Calculated properties

When a 2D sheet of WSSe (in the SnSSe lattice) is calculated with GGA-PBEsol (remark: doubtful), the electronic density of states near the Fermi level (within about 0.2 eV) is 0.554 states/eV per atom.
When NbC (P-6m2) (on the lattice of NbN) is calculated with GGA-PBE, the electronic density of states near the Fermi level (within about 0.2 eV) is 0.743 states/eV per atom and the mean carrier speed at the Fermi energy is 3.987 10⁵ m/s.
We ran DFT-LDA on a 2D sheet of SnMoS₄ (in the VSnS₄ lattice) and found that its electronic density of states near the Fermi level (within about 0.2 eV) is 0.434 states/eV per atom.
When Bi2PtSnO6 (R-3) is calculated with LAK, the electronic density of states near the Fermi level (within about 0.2 eV) is 0.289 states/eV per atom.
We ran SCAN on tetragonal WZrTe₈ (#89) and found that its electronic density of states near the Fermi level (within about 0.2 eV) is 0.263 states/eV per atom.
When tetragonal RuZrSr₂O₆ (#87) is calculated with r2SCAN meta-GGA, the electronic density of states near the Fermi level (within about 0.2 eV) is 0.265 states/eV per atom, the spin polarisation near the Fermi level is -100 % and the largest local spin magnetic moment μ_spin is 1.492 μ_B.
We ran GGA-PBE on fluorite-type CoSi2 (Fm-3m) (-1.5% biaxial strain in the (001) plane) and found that its electronic density of states near the Fermi level (within about 0.2 eV) is 0.349 states/eV per atom, its mean carrier speed at the Fermi energy is 7.332 10⁵ m/s, its E_strain is 3.727 meV/atom and its mean in-plane stress (negative in compression) is -3.011 GPa.
When tetragonal MoW₇ (#115) (+1.6% [001] uniaxial strain, lateral dimensions fixed) is calculated with GGA-PBE, the electronic density of states near the Fermi level (within about 0.2 eV) is 0.329 states/eV per atom, the E_strain is 7.166 meV/atom and the axial stress under uniaxial loading (tensile positive) is 8.805 GPa.
When tetragonal Hg₃MgSeTe₃ (#123) is calculated with PBEsol+D3 (remark: doubtful), the electronic density of states near the Fermi level (within about 0.2 eV) is 0.449 states/eV per atom.
We ran r2SCAN meta-GGA on B2 YMg and found that its electronic density of states near the Fermi level (within about 0.2 eV) is 1.109 states/eV per atom and its mean carrier speed at the Fermi energy is 3.473 10⁵ m/s.
When trigonal Pd₂Pt (#164) (in the PtNi₂ lattice) is calculated with LAK, the electronic density of states near the Fermi level (within about 0.2 eV) is 1.281 states/eV per atom and the mean carrier speed at the Fermi energy is 4.260 10⁵ m/s.
When BiGaO2Te (I4mm) (on the lattice of BiInO2Te) is calculated with DFT-LDA, the electronic density of states near the Fermi level (within about 0.2 eV) is 0.257 states/eV per atom.
We ran GGA-PBE on alpha-WP₂ (-0.8% uniaxial deformation along [010]) and found that its electronic density of states near the Fermi level (within about 0.2 eV) is 0.267 states/eV per atom.
When orthorhombic AgMo (#65) (-1.2% uniaxial deformation along [100]) is calculated with r2SCAN meta-GGA, the electronic density of states near the Fermi level (within about 0.2 eV) is 0.636 states/eV per atom and the mean carrier speed at the Fermi energy is 6.099 10⁵ m/s.
In the lab, LaCo5 (P6/mmm) shows an ordered moment of 1.6 μB (for Co, 293 K, time-of-flight neutron powder diffraction). We ran GGA-PBE on CaCu5-type LaCo5 (P6/mmm) and found that its electronic density of states near the Fermi level (within about 0.2 eV) is 1.670 states/eV per atom, its spin polarisation near the Fermi level is -81.70 % and its largest local spin magnetic moment μ_spin is 1.511 μ_B.
We ran PW91 on fcc Au and found that its electronic density of states near the Fermi level (within about 0.2 eV) is 0.281 states/eV per atom and its mean carrier speed at the Fermi energy is 13.49 10⁵ m/s.
We ran r2SCAN meta-GGA on rhombohedral GeHfCSn (#160) (at 3 GPa) and found that its electronic density of states near the Fermi level (within about 0.2 eV) is 0.358 states/eV per atom and its mean carrier speed at the Fermi energy is 7.748 10⁵ m/s.
We ran GGA-PBEsol on tetragonal Ni₂CoSi₆ (#139) and found that its electronic density of states near the Fermi level (within about 0.2 eV) is 0.156 states/eV per atom.
When orthorhombic NiCo₂Rh (#25) (+2.4% [010] uniaxial strain, lateral dimensions fixed) is calculated with GGA-PBEsol, the electronic density of states near the Fermi level (within about 0.2 eV) is 1.062 states/eV per atom, the spin polarisation near the Fermi level is -45.26 % and the largest local spin magnetic moment μ_spin is 1.913 μ_B.
When rhombohedral VNb₂TaN₄ (#160) (at 1.5 GPa) is calculated with GGA-PBE, the electronic density of states near the Fermi level (within about 0.2 eV) is 0.605 states/eV per atom.
We ran GGA-PBEsol on monoclinic Al₈YK (#12) and found that its electronic density of states near the Fermi level (within about 0.2 eV) is 0.292 states/eV per atom.
When LaNiGa2 (Cmmm) (+2.4% uniaxial strain along [010]) is calculated with GGA-PBEsol, the electronic density of states near the Fermi level (within about 0.2 eV) is 0.702 states/eV per atom.
We ran TPSS on tetragonal VTaSe₅ (#107) and found that its electronic density of states near the Fermi level (within about 0.2 eV) is 0.514 states/eV per atom, its spin polarisation near the Fermi level is 46.67 % and its largest local spin magnetic moment μ_spin is 1.049 μ_B.
We ran GGA-PBEsol on WMoO5 (Amm2) (+3.6% biaxial strain in the (001) plane, other dimensions held) and found that its electronic density of states near the Fermi level (within about 0.2 eV) is 0.409 states/eV per atom, its E_strain is 56.17 meV/atom and its mean in-plane stress (negative in compression) is 17.76 GPa.